Computed values

Sn [Pm-3m]; MACE-MPA-0 (machine-learned potential); mean atomic volume: 29.2 Å³ per atom; vs observed: Sn (I41/amd): volume 27.05 Å³/atom (diffraction)
manganese nickel fluoride MnNi₃F₈ [P2/m], biaxial ε_∥ = -2.4%, (001) plane; LDA+U; total magnetic moment per atom: 0.25 μB per atom
ordered In₀.₅Ga₀.₅O [P6₃/mmc]; MACE-MPA-0 (machine-learned potential); E_form: -1.51 eV atom⁻¹
intermetallic Fe₃Mn [P4/mmm]; r2SCAN; electronic density of states near the Fermi level (within about 0.2 eV): 0.906 states/eV per atom; average Fermi velocity: 3.262 10⁵ m/s; near-E_F spin polarization: 32.58 %; largest local magnetic moment (spin contribution): 2.401 Bohr magnetons
cubic Ba2BiTaO6 [Fm-3m], +1.5% uniaxial strain along [001], other dimensions held; PET-MAD-S 1.6+D3(BJ) (machine-learned potential) (remark: without LO-TO splitting); highest-frequency Γ mode without LO–TO splitting: 784 cm^-1
wurtzite InN [P6₃mc]; PBE0; calculated E_g^dir: 1.421 eV; vs observed: band gap 0.7 eV (approximate)
ordered InSe₀.₅S₀.₅ [P-6m2]; rev-vdW-DF2; mean atomic volume: 28.4 Å³ per atom
Sb₂B₃N₅ [R3m], ε_[0001] = +1%, uniaxial; PBEsol; electronic density of states near the Fermi level (within about 0.2 eV): 0.290 states/eV per atom; E(ε) − E(0): 0.911 meV/atom; uniaxial stress (tension positive): 2.722 GPa